Calculated properties

DFT-PBEsol predicts that tetragonal Cu2TlS2 in I4/mmm has a volume per atom of 18.3 Å³ per atom. When it is measured, the volume is 19.09 Å³/atom (diffraction).